crystal  space group  system  theory  theoretical smallest direct gap [eV]  experiment
rock-salt AgCl  Fm-3m  -1.5% biaxial strain in the (110) plane  TASK  4.506  unstrained AgCl (Fm-3m): smallest direct gap = 5.15 eV (single crystal, direct transition at zone centre)
La3LuO4Cl4  I4mm  -  DFT-PBE  4.178  -
ordered Ba$_{0.5}$Sr$_{0.5}$HfO$_{3}$  P4/mmm  at 12 GPa  GW (G0W0 from PBE)  5.488  -
cesium hexafluorobromate (CsBrF$_{6}$)  R$\bar{3}$  -0.75% uniaxial strain along [0001]  PBE0@PBE  6.137  -
β-Si3N4  P63/m  +3.6% biaxial strain in the (0001) plane, other dimensions held  HSE06@PBE  5.531  unstrained Si3N4 (cubic spinel, Fd-3m): band gap = 4.8 eV (powder, soft X-ray absorption and emission spectroscopy)
Al$_{2}$InSb$_{3}$  P3m1  -  GW (G0W0 from PBE)  0.959  -
rhombohedral antimony triiodide  -  at 8 GPa  PBE+D3(BJ)  1.681  SbI3 (R-3) at ambient pressure: band gap = 2.2 eV
GaLuO$_{3}$  P6$_{3}$/mmc  -1.2% uniaxial strain along [1-100]  PBE0@PBE  5.595  -
CdGeHfO$_{6}$Zn  R3  +0.75% biaxial strain in the (0001) plane  DFT-PBE  2.286  -
H$_{2}$KO$_{3}$PTe  Cm  -1.2% uniaxial strain along [010]  HSE06@PBE  4.140  -
ordered In$_{0.5}$Al$_{0.5}$N  Cm  -1.2% biaxial strain in the (100) plane  HSE06@PBE  2.382  In0.5Al0.5N (alloy, wurtzite, P63mc): optical gap = 2.56 eV (film, sputtered on sapphire, degenerate n-type 10^20-10^21 cm-3, Burstein-Moss shifted)
TiGeO4  P-421m  on the lattice of HfGeO4  HSEsol  2.863  -